## Na2CoRuO4 (C2/m)
PET-OMat-S (machine-learned potential) results
volume: 11.1 Å³ per atom

## Fe3TlTe3 (P63/m), +1.6% axial strain in the [0001] direction
GGA-PBE results
calculated band gap: 0.00 eV

## Mg3GaN (Pm-3m)
PET-MAD-S 1.6 (machine-learned potential) results
volume: 15.5 Å³ per atom

## ordered Si0.5Sn0.5 (P63mc)
LDA results
remark: doubtful: it includes the strain energy of another functional's geometry
energy relative to the P3m1 structure: 12.84 meV/atom

## ZrTi3O8 (Immm)
r²SCAN results
lattice constant a: 6.084 Å
lattice constant b: 6.568 Å
lattice constant c: 6.636 Å
density: 4.544 g/cm³
mean distance to the nearest neighbour: 1.966 Å

## GeC7 (P-43m)
GGA-PBE results
electron effective mass: 0.43 electron masses

## YLuF6 (P2/m)
GGA-PBE results
shear modulus (Hill average): 39.07 GPa
Young's modulus (Hill average): 101.6 GPa
Poisson's ratio (Hill average): 0.300
longitudinal speed of sound in a polycrystal: 5.063 km/s
transverse speed of sound in a polycrystal: 2.707 km/s

## Ga3PAs2 (Cm)
GLLB-SC results
hole mass (harmonic mean over directions): 0.155 m_e

## ordered Ba0.5Sr0.5Cl2 (P4/mmm)
TPSS results
formation energy: -2.59 eV per atom

## PtPd3Ge2Si2 (Pm), under 2 GPa
LAK results
density of states within about 0.2 eV of the Fermi level: 0.227 states/eV per atom

## Ca2TaO4 (Cmce), lattice fixed to that of Ca2RuO4
optB88-vdW results
density of states within about 0.4 eV of the Fermi level: 0.326 states/eV per atom

## BeVCrO4 (P21/c)
PBE+U results
magnetic moment: 0.00 μB per atom

## GaAl4P5 (R3m)
GFN1-xTB (tight binding) results
remark: without LO-TO splitting
highest zone-center phonon: 414 cm⁻¹

## MgZn5STe5 (P3m1)
GGA-PBEsol results
remark: without LO-TO splitting
highest zone-center phonon: 313 cm⁻¹

## WCr2B3 (Amm2), biaxially strained by -2% in the (001) plane
GGA-PBEsol results
density of states within about 0.4 eV of the Fermi level: 0.594 states/eV per atom
energy relative to the unstrained cell: 14.73 meV/atom
mean in-plane stress, positive in tension: -13.39 GPa

## YTaO4 (Cmmm)
SevenNet-0 (machine-learned potential) results
shear modulus (Hill average): 62.80 GPa
Young's modulus (Hill average): 167.1 GPa
Poisson's ratio (Hill average): 0.330
longitudinal speed of sound in a polycrystal: 6.059 km/s
transverse speed of sound in a polycrystal: 3.051 km/s
elastic Debye temperature: 425.7 K
experimental value: YTaO4 (P2/c): Young's modulus 182 GPa (film, nanoindentation)

## ScGe2InTe5 (P3m1)
LDA+SOC results
remark: doubtful
density of states within about 0.2 eV of the Fermi level: 0.203 states/eV per atom

## Tl2Ba2CuO6 (I4/mmm)
LDA results
largest spin moment on one atom: 0.000 μB

## CsAuBr2Cl (Cm), biaxially strained by +2% in the (100) plane
PET-OMat-S+D3(BJ) (machine-learned potential) results
volume: 33.7 Å³ per atom

## ordered Ga1.5Al0.5O3 (R3), biaxially strained by +3% in the (0001) plane
GGA-PBE results
electron effective mass: 0.23 electron masses

## TiCr2Ge6 (C222), biaxially strained by -3% in the (001) plane
PET-OMat-S (machine-learned potential) results
volume: 14.2 Å³ per atom

## CrWN2 (P-3m1), -2% uniaxial strain along [0001]
GGA-PBEsol results
remark: doubtful
lattice constant a: 2.788 Å
lattice constant c: 5.281 Å
density: 12.33 g/cm³
mean distance to the nearest neighbour: 2.053 Å
shortest distance from W to its first shell of neighbours: 2.143 Å
longest distance from W to its first shell of neighbours: 2.143 Å

## K2VCrF8 (P2/c)
r²SCAN results
magnetic moment: 0.42 μB per atom

## Cs2TeI6 (Fm-3m), +1% axial strain in the [111] direction
LDA results
calculated smallest direct gap: 1.341 eV

## BiSbTe3, 2D sheet, uniaxial strain of -1.5% in the sheet plane, transverse to the shortest primitive vector
PBE+D4 results
ionization energy: 5.05 eV

## zircon-type ScPO4
GGA-PBE results
volume: 10.8 Å³ per atom
experimental value: volume 10.50 Å³/atom (diffraction)

## tetragonal WSi2 (I4/mmm), uniaxial [110] strain of +2.4%, laterally clamped
GGA-PBEsol results
lowest optical phonon at the zone centre (negative if imaginary): 228.2 cm⁻¹

## Fe3Co5 (Pmm2)
GGA-PBE results
lattice constant a: 2.827 Å
lattice constant b: 4.009 Å
lattice constant c: 8.033 Å
density: 8.430 g/cm³
mean distance to the nearest neighbour: 2.429 Å
shortest distance from Fe to its first shell of neighbours: 2.405 Å

## WMoN (Imma), [100], [001] shear strain component = +4.5%
GGA-PBEsol results
calculated band gap: 0.00 eV

## alpha-GaN
GFN1-xTB (tight binding) results
bulk modulus: 97 GPa
experimental value: bulk modulus 188 GPa (hexagonal)

## TaSiC2 (P63mc), -0.75% axial strain in the [1-100] direction
PET-OMAD-S (machine-learned potential) results
volume: 12.2 Å³ per atom

## FeRu (R-3m)
PET-OMat-S (machine-learned potential) results
remark: not the ground state
volume: 12.9 Å³ per atom